First-principles data

Q: What does MACE-MPA-0+D3(BJ) (machine-learned potential) give for BaSr2Cd2O5 [C2/m]?
A: The formation energy per atom is -2.20 eV per atom.

Q: What does PBEsol+SOC give for GaTiO [P4/nmm]?
A: The density of states within about 0.2 eV of the Fermi energy is 0.497 states/eV per atom.

Task: estimate the LC-ωPBE result for BaCuO4 [P-1].
Answer: V/N 14.1 Å^3/atom

Q: What does PET-MAD-S 1.6+D3(BJ) (machine-learned potential) give for Cd4Hg3S6Se [R3m] (under an applied pressure of 2 GPa)?
A: The lowest zone-center optical phonon frequency (negative if imaginary) is 11.72 1/cm.

Q: What does PET-OMat-S (machine-learned potential) give for Mg2Zn6S5Se3 [P3m1]?
A: The isotropic average of the lattice thermal conductivity tensor at 300 K is 9.098 W/m·K, the phonon thermal conductivity κph in the plane normal to c at 300 K is 10.52 W/m·K, the lattice thermal conductivity parallel to c (300 K) is 6.247 W/m·K and the direction-averaged lattice contribution to the thermal conductivity at 300 K with every element isotopically pure is 9.458 W/m·K.

Q: What does BEEF-vdW give for SnSe [R-3m] (on the lattice of GeSe) (remark: doubtful: it relaxed to a cell whose proportions differ from the given one's by over 8%)?
A: The lowest zone-center optical phonon frequency (negative if imaginary) is 43.58 1/cm.

Task: estimate the EAM (force field) result for FePtNi10 [C2/m] (uniaxially strained by -2.4% along [010]).
Answer: lowest zone-center optical phonon frequency (negative if imaginary) 76.94 1/cm

Q: What does DSH give for Li4HF3 [Pm-3m]?
A: The calculated VBM–CBM gap is 11.38 eV.

Q: What does DFT-LDA give for InGa3P3As [R3m]?
A: The V/N is 21.7 Å^3/atom.

When Au2Al (γ) is measured, the formation enthalpy is -104.7 kJ/mol.
Q: What does PET-MAD-S 1.6 (machine-learned potential) give for Au2Al [Cmmm]?
A: The formation energy per atom is -0.21 eV per atom.

Task: estimate the DFT-LDA result for IrPt3Rh4 [R-3m].
Answer: V/N 13.9 Å^3/atom

Task: estimate the hybrid DFT (HSE06) result for dicalcium silicate [C2/c].
Answer: calculated smallest direct gap 6.356 eV

Q: What does optB86b-vdW give for BaPt4Al [F-43m]?
A: The formation energy per atom is -0.49 eV per atom.

Task: estimate the DFT (PBEsol) result for Mn2Bi [P4/nmm] (remark: not the ground state; doubtful: two programs disagree under PBEsol).
Answer: density of states within about 0.2 eV of the Fermi energy 1.144 states/eV per atom and spin polarization near the Fermi level 8.17 %

Q: What does hybrid DFT (HSE06) give for Hf2RuAl3 [R-3m]?
A: The compression modulus is 155 GPa.

Task: estimate the PET-OMat-S (machine-learned potential) result for Ti6HfAl [P-6m2] (+1% equibiaxial strain in (0001), other strain components zero).
Answer: lowest zone-center optical phonon frequency (negative if imaginary) 40.14 1/cm

Q: What does r2SCAN+D3(BJ) give for Rb2NaRhBr6 [P-3m1]?
A: The formation energy per atom is -1.57 eV per atom.

Task: estimate the hybrid DFT (HSE06) result for Ba2SeH2 [I4/mmm] (+1% (100) biaxial strain).
Answer: V/N 24.6 Å^3/atom

Q: What does r2SCAN+rVV10 give for SnTiS2Se2 [P3m1]?
A: The lowest zone-center optical phonon frequency (negative if imaginary) is 15.72 1/cm.

Measurements on In (I4/mmm) find a volume of 26.02 Å³/atom (diffraction).
Task: estimate the DFT (r2SCAN) result for hcp indium.
Answer: V/N 26.5 Å^3/atom

Q: What does HISS+SOC give for Pt2B [P63/mmc] (+2.25% (0001) biaxial strain)?
A: The V/N is 12.8 Å^3/atom.

Q: What does DFT (PBEsol) give for Ta2VSi2 [P4/mbm]?
A: The resistivity ρ at 300 K is 52.1 uOhm cm.

Task: estimate the hybrid DFT (HSE06) result for Sr3Ca2Bi2O2 [P-4m2] (remark: doubtful: the cell and its end members may not have kept one structure).
Answer: ΔE_mix vs. P4/mmm Sr5Bi2O2 and P4/mmm Ca5Bi2O2 31.57 meV atom⁻¹

Task: estimate the BEEF-vdW result for Ti4Zr [I4/m].
Answer: formation energy per atom 0.07 eV per atom

Task: estimate the DFT (PBEsol) result for Hf2Al [P63/mmc].
Answer: compression modulus 119 GPa

Task: estimate the DFT (PBEsol) result for Rb2PdS2 [Immm] (+1% uniaxial strain along [100], other dimensions held).
Answer: lowest zone-center optical phonon frequency (negative if imaginary) 57.10 1/cm, mean clamped-ion dielectric constant 5.757 and n∞ (orientational average) 2.399

Task: estimate the DFT-LDA result for ZrCuSn [P63mc] (remark: doubtful: it includes the strain energy of another functional's geometry).
Answer: formation energy per atom -0.45 eV per atom

Task: estimate the PET-OMat-S (machine-learned potential) result for Cd5HgSe6 [P31m].
Answer: formation energy per atom -0.55 eV per atom

In the lab, unstrained InVO4 (Cmcm) shows a volume of 13.53 Å³/atom (diffraction).
Q: What does DFT (r2SCAN) give for orthorhombic indium vanadate (uniaxially strained by -0.8% along [100])?
A: The V/N is 13.5 Å^3/atom.

Task: estimate the DFT-LDA result for AsCl2Br [P1] (under an applied pressure of 4 GPa).
Answer: V/N 22.5 Å^3/atom

Task: estimate the DFT (PBEsol) result for Hg3SSe2 [Cmc21].
Answer: lowest zone-center optical phonon frequency (negative if imaginary) 21.26 1/cm

When InTe (I4/mcm) is measured, the band gap is 0.22 eV (polycrystal, optical absorption).
Q: What does HSE06+D3(BJ) give for InTe [C2/m]?
A: The calculated VBM–CBM gap is 1.32 eV.